DFT results

DFT-r2SCAN run on chloropyromorphite (lead chlorophosphate), (10-10) slab, terminated by Pb over 2 O, from the bulk band edges finished: ionization energy = 6.05 eV
r2SCAN+U run on tetragonal V2WO6 [P4_2/mnm], (1 0 0) slab, terminated by 3 O over V2W, from the bulk band edges finished: ionization energy = 6.34 eV
DFT-HSE06 run on monoclinic C10H8Br4CdN2 [P2_1/c], (1 1 -2) slab, terminated by Br (out of HBr2) over Cd, HBr2 and N, from the bulk band edges finished: ionization energy = 7.23 eV
r2SCAN+rVV10 run on tetragonal ordered AgGa0.5Al0.5Te2 [I-4], (1 1 0) slab, terminated by Te over AgGa, from the bulk band edges finished: ionization energy = 5.23 eV
DFT-HSE06 run on monoclinic CoB2S4O16 [P2_1/c], (1 0 -2) slab, terminated by a half layer of O over a half layer of O and S, from the bulk band edges finished: ionization energy = 9.74 eV
DFT-HSE06 run on Ba2MgC6O6N6 [R-3], (01-12) surface, ending in O (out of CO) over Ba, C (out of CO) and N, from the bulk band edges finished: ionization energy = 7.05 eV
DFT-HSE06 run on orthorhombic BaSrSn [Pnma], (1 0 0) slab, terminated by Ba over Sr, from the bulk band edges finished: ionization energy = 2.10 eV
DFT-HSE06 run on rhombohedral potassium hexafluoroiridate(V) [R-3], (02-21) slab, terminated by F over a half layer of K and F, from the bulk band edges finished: ionization energy = 8.33 eV
DFT-r2SCAN run on Mg3MnH7 [P63/mmc], (11-20) surface, ending in half a plane of H over Mg3MnH3, from the bulk band edges finished: ionization energy = 4.40 eV
DFT-HSE06 run on stillwellite-type calcium borophosphate, (10-10) slab, terminated by O (out of CaO) over O, P, Ca (out of CaO) and O, from the bulk band edges finished: ionization energy = 8.13 eV
DFT-HSE06 run on inverse spinel zinc orthostannate [Imma], (1 1 0) slab, terminated by a half layer of Zn over ZnSnO4, from the bulk band edges finished: ionization energy = 6.97 eV; vs measured: Zn2SnO4 (Fd-3m): ionisation energy 7.94 eV
DFT-HSE06 run on M'-YTaO4 [P2/c], (11-1) surface, ending in O over 2 O, from the bulk band edges finished: ionization energy = 8.26 eV
DFT-HSE06 run on triclinic MgFe(CO3)2 [P-1], (0 1 1) slab, terminated by 2 O over MgFeC2O2, from the bulk band edges finished: ionization energy = 6.21 eV
DFT-HSE06 run on monoclinic ordered Sn0.5Ge0.5Te [Pm], (0 1 0) slab, terminated by a half layer of GeTe over SnTe, from the bulk band edges finished: ionization energy = 4.35 eV
DFT-r2SCAN run on monoclinic CaMgGe2O6 [C2/c], (0 0 1) slab, terminated by 2 O over O, from the bulk band edges finished: ionization energy = 6.49 eV
DFT-HSE06 run on orthorhombic BaO3 [Aea2], (0 1 1) slab, terminated by a half layer of O over a half layer of Ba and O, from the bulk band edges finished: ionization energy = 4.75 eV
DFT-HSE06 run on hexagonal Sr6GaN5 [P6_3/mcm], (10-11) slab, terminated by Sr over N, Sr and SrN, from the bulk band edges finished: ionization energy = 2.79 eV
r2SCAN+U run on triclinic Ag2Co3(P2O7)2 [P-1], (0 0 1) slab, terminated by O over Ag, from the bulk band edges finished: ionization energy = 6.48 eV
r2SCAN+rVV10 run on orthorhombic Sr2GeSe2S2 [Ama2], (1 1 0) slab, terminated by Se over S, from the bulk band edges finished: ionization energy = 6.46 eV
DFT-HSE06 run on tetragonal Cu2CdSiSe4 [I-42m], (0 0 1) slab, terminated by a half layer of Cu over 2 Se, from the bulk band edges finished: ionization energy = 5.36 eV
DFT-r2SCAN run on monoclinic CaP4 [P2_1/c], (1 0 -2) slab, terminated by P over P and Ca, from the bulk band edges finished: ionization energy = 4.23 eV
DFT-r2SCAN run on phase II cesium nitrate, (10-10) slab, terminated by O over O and O, from the bulk band edges finished: ionization energy = 6.24 eV
DFT-HSE06 run on strontium vanadate fluorapatite (SVAP), (0001) slab, terminated by a half layer of Sr over 3 O, from the bulk band edges finished: ionization energy = 6.89 eV
r2SCAN+rVV10 run on monoclinic K3CeP2S8 [P2_1/c], (1 0 0) slab, terminated by P over 2 S, from the bulk band edges finished: ionization energy = 4.71 eV
DFT-HSE06 run on monoclinic K2CuP4O12 [Cc], (0 1 0) slab, terminated by 2 O over 2 P, from the bulk band edges finished: ionization energy = 9.96 eV
r2SCAN+rVV10 run on delta-GaSe [P63mc], (0001) surface, ending in Se over Ga, from the bulk band edges finished: ionization energy = 5.27 eV; vs measured: GaSe (phase not stated): ionisation energy 5.4 eV
DFT-HSE06 run on monoclinic RuPSe [P2_1/c], (0 0 1) slab, terminated by P over Se, from the bulk band edges finished: ionization energy = 5.65 eV
r2SCAN+rVV10 run on triclinic C24H28B2CaN16O2 [P-1], (0 1 1) slab, terminated by H (out of C2H2N) over CHN (out of C3H3N), a half layer of C2N2, C2H2 (out of C3H3N), H, H, C2H2, C2HN (out of C2H2N) and N, from the bulk band edges finished: ionization energy = 6.58 eV
DFT-HSE06 run on AgInAl4Te8 [C2], (001) surface, ending in half a plane of Te over Te and AgAl, from the bulk band edges finished: ionization energy = 6.12 eV
DFT-r2SCAN run on ceria (cerium dioxide) [Fm-3m], (1 1 0) slab, terminated by CeO2 over CeO2, from the bulk band edges finished: ionization energy = 5.43 eV; vs measured: CeO2 (Fm-3m): ionisation energy 7.6 eV (film, (100) face, photoelectron spectroscopy)
DFT-r2SCAN run on α-hexacelsian (barium aluminosilicate), (10-11) slab, terminated by AlO over O, from the bulk band edges finished: ionization energy = 7.84 eV
DFT-r2SCAN run on orthorhombic BaYCo2O5 [Pmma], (0 1 2) slab, terminated by a half layer of O over 2 O, 2 O, Co, Ba2Y2Co2, Co, 2 O, 2 O, 2 O and 2 O, from the bulk band edges finished: ionization energy = 4.11 eV